Simulation summary

According to DFT (PBE), TiTaCN (P4/mmm) has a lowest Γ-point phonon frequency excluding acoustic modes (imaginary reported as negative) of 209.2 cm^-1.
At the PBE+D3(BJ) level, hexagonal Na₃Sb (P6₃/mmc) (biaxially strained by +0.75% in the (0001) plane) shows a lowest Γ-point phonon frequency excluding acoustic modes (imaginary reported as negative) of 44.15 cm^-1.
According to PET-OMat-S (machine-learned potential), CuPt-ordered InAs₀.₅Sb₀.₅ has a lowest Γ-point phonon frequency excluding acoustic modes (imaginary reported as negative) of 33.11 cm^-1.
At the MACE-MPA-0 (machine-learned potential) level, Mn₂CrTe₃ (C2/m) shows a lowest Γ-point phonon frequency excluding acoustic modes (imaginary reported as negative) of 42.92 cm^-1.
At the MACE-MPA-0 (machine-learned potential) level, NbBiPb₂O₆ (Pmm2) shows a lowest Γ-point phonon frequency excluding acoustic modes (imaginary reported as negative) of -118.6 cm^-1.
At the DFT (PBEsol) level, AlYO₃ (Imma) shows a lowest Γ-point phonon frequency excluding acoustic modes (imaginary reported as negative) of 118.5 cm^-1 and an average high-frequency dielectric constant of 4.259. Experiment gives AlYO3 (orthorhombic distorted perovskite (Pbnm), Pnma) an electronic permittivity of 3.7 (single crystal, along c, 300 K, spectroscopic ellipsometry).
At the PBEsol+D3(BJ)-ATM+SOC level, an ultrathin sheet of ordered InSe₀.₅S₀.₅ shows a lowest Γ-point phonon frequency excluding acoustic modes (imaginary reported as negative) of 38.45 cm^-1.
According to revPBE+D3(BJ), InAlAsBi (Pm) has a lowest Γ-point phonon frequency excluding acoustic modes (imaginary reported as negative) of 34.74 cm^-1.
At the DFT (PBEsol) level, ordered In₀.₅Ga₀.₅AlSe₃ (R3) shows a lowest Γ-point phonon frequency excluding acoustic modes (imaginary reported as negative) of 70.63 cm^-1.
At the SevenNet-0 (machine-learned potential) level, Gd2Au2GaP (P-6m2) shows a lowest Γ-point phonon frequency excluding acoustic modes (imaginary reported as negative) of -37.13 cm^-1.
At the PBE+D3(BJ) level, ZrRe2O8 (P-3m1) shows a lowest Γ-point phonon frequency excluding acoustic modes (imaginary reported as negative) of 42.98 cm^-1.
At the DFT (PBE) level, Sc₂H₃P₃O₉ (P6₃/m) (biaxially strained by +2.4% in the (0001) plane) shows a lowest Γ-point phonon frequency excluding acoustic modes (imaginary reported as negative) of 78.65 cm^-1.
According to DFT (PBEsol), TaHfSr₂O₆ (I4/m) has a lowest Γ-point phonon frequency excluding acoustic modes (imaginary reported as negative) of -43.58 cm^-1.
At the GFN1-xTB (tight binding) level, ordered InSb₀.₂₅P₀.₇₅ (P4̄3m) shows a lowest Γ-point phonon frequency excluding acoustic modes (imaginary reported as negative) of 22.95 cm^-1.
At the PET-OMat-S (machine-learned potential) level, PbHfSr₂O₆ (P4/mmm) shows a lowest Γ-point phonon frequency excluding acoustic modes (imaginary reported as negative) of -88.25 cm^-1.
According to MACE-MPA-0 (machine-learned potential), ordered LiTa₀.₅Nb₀.₅O₃ (P4/m) has a lowest Γ-point phonon frequency excluding acoustic modes (imaginary reported as negative) of -229.1 cm^-1.
According to DFT (PBE), t-HfO₂ (at a pressure of 2 GPa) has a lowest Γ-point phonon frequency excluding acoustic modes (imaginary reported as negative) of 61.99 cm^-1.
According to PBE+D3(BJ), trigonal Te (+3% [11̄00] uniaxial strain) has a lowest Γ-point phonon frequency excluding acoustic modes (imaginary reported as negative) of 79.33 cm^-1.
At the PET-OMAD-S+D3(BJ) (machine-learned potential) level, NaLi₂As (Fm3̄m) shows a lowest Γ-point phonon frequency excluding acoustic modes (imaginary reported as negative) of 177.9 cm^-1.
According to SevenNet-0 (machine-learned potential), ordered AlAs₀.₅P₀.₅ (P3m1) (ε_biax = +3% in the (101̄0) plane, all other strains zero) has a lowest Γ-point phonon frequency excluding acoustic modes (imaginary reported as negative) of 106.7 cm^-1.
According to PET-OMat-S (machine-learned potential), Ga₃In₄As₇ (R3m) has a lowest Γ-point phonon frequency excluding acoustic modes (imaginary reported as negative) of 25.84 cm^-1.
According to DFT (PBEsol), ordered Ga₀.₂₅Al₀.₇₅N (Pm) (biaxially strained by +1.5% in the (001) plane) has a lowest Γ-point phonon frequency excluding acoustic modes (imaginary reported as negative) of 175.2 cm^-1, an average high-frequency dielectric constant of 4.901 and a n_∞ (orientational average) of 2.214.
At the DFT (PBEsol) level, 1T-PdTe₂ (at a pressure of 3 GPa) shows a lowest Γ-point phonon frequency excluding acoustic modes (imaginary reported as negative) of 76.33 cm^-1.
At the SevenNet-0 (machine-learned potential) level, In5BN6 (P3m1) shows a lowest Γ-point phonon frequency excluding acoustic modes (imaginary reported as negative) of -266.7 cm^-1.
According to DFT (PBEsol), Ti₂Ni (Fm3̄m) has a lowest Γ-point phonon frequency excluding acoustic modes (imaginary reported as negative) of 228.6 cm^-1.
At the PET-MAD-S 1.6 (machine-learned potential) level, InGaAsBi (Pmm2) shows a lowest Γ-point phonon frequency excluding acoustic modes (imaginary reported as negative) of 49.83 cm^-1.
According to DFT (PBEsol), PtRh (R3̄m) (+1.2% [11̄00]/[112̄0] shear strain) has a lowest Γ-point phonon frequency excluding acoustic modes (imaginary reported as negative) of 124.3 cm^-1.
According to SevenNet-l3i5 (machine-learned potential), ordered Sn₀.₁₂₅Ge₀.₈₇₅ (P4̄3m) has a lowest Γ-point phonon frequency excluding acoustic modes (imaginary reported as negative) of 66.95 cm^-1.
At the SevenNet-0 (machine-learned potential) level, Bi₂Al₂Li₃ (C2/m) shows a lowest Γ-point phonon frequency excluding acoustic modes (imaginary reported as negative) of -128.2 cm^-1.
According to PET-OMAD-S (machine-learned potential), ordered Sn₀.₅Si₀.₅O₂ (Cmmm) (biaxially strained by +1.6% in the (001) plane) has a lowest Γ-point phonon frequency excluding acoustic modes (imaginary reported as negative) of 154.3 cm^-1.
At the DFT (PBEsol) level, ordered RuGe₀.₂₅Si₀.₇₅ (R3) (ε_biax = +3.6% in the (112̄0) plane, all other strains zero) shows a lowest Γ-point phonon frequency excluding acoustic modes (imaginary reported as negative) of 135.0 cm^-1.
At the DFT (PBE) level, AlCoMnSi (F4̄3m) (+1.5% [111] uniaxial strain) shows a lowest Γ-point phonon frequency excluding acoustic modes (imaginary reported as negative) of 222.5 cm^-1.